Vanadium incorporated on the Fe sublattice in L10 NiFe in P4/mmm (1 in 16) was studied in DFT-PBEsol (remark: doubtful), where its a equals 2.466 Å, its unit-cell edge length c equals 3.546 Å, its mean distance between the dopant and its 12 nearest neighbours equals 2.484 Å and its change in cell volume per atom equals 0.175 %. NbIr in P4/mmm was studied in DFT-r2SCAN, where its a equals 2.863 Å, its unit-cell edge length c equals 3.871 Å, its ρ equals 14.92 g/cm^3, its mean nearest-neighbor separation equals 2.801 Å and its average distance from Nb to its 12 nearest neighbors equals 2.821 Å. As measured, NbIr (P4/mmm) has a = 2.85, c = 3.861 Å (diffraction) and a density of 15.2 g/cm³ (L1_0). Zn_Mg in Mg3Rh3Ge in R-3m (1 in 12) was studied in DFT-r2SCAN, where its a equals 8.433 Å, its unit-cell edge length c equals 5.392 Å, its mean distance between the dopant and its 12 nearest neighbours equals 2.802 Å and its change in cell volume per atom equals -0.700 %. Within DFT-r2SCAN, Mg9LaSc2 in C2/m is found to have an a of 10.30 Å, a lattice constant b of 5.950 Å and a unit-cell edge length c of 10.28 Å. Within DFT-r2SCAN, P substituting for Te (site 5 of 6) in Cd5ZnTe6 in Pm (1 in 12) is found to have an a of 7.844 Å, a lattice constant b of 4.498 Å, a unit-cell edge length c of 11.22 Å, a mean distance between the dopant and its 4 nearest neighbours of 2.443 Å and a change in cell volume per atom of -3.140 %. Within DFT-r2SCAN, Al_Ge (site 2 of 6) in Ge3Si in C2/m (8.33% Al) is found to have an a of 26.22 Å, a lattice constant b of 3.955 Å, a unit-cell edge length c of 6.869 Å, a mean distance between the dopant and its 4 nearest neighbours of 2.474 Å and a change in cell volume per atom of 0.532 %. Within DFT-r2SCAN, Zr2S in P-3m1 is found to have an a of 3.528 Å, a unit-cell edge length c of 5.657 Å, a ρ of 5.841 g/cm^3, a mean nearest-neighbor separation of 2.586 Å and a closest atom–atom distance of 2.586 Å. Within r2SCAN+rVV10, tantalum disulfide (TaS2) in R3m is found to have an a of 6.691 Å and a unit-cell edge length c of 35.94 Å.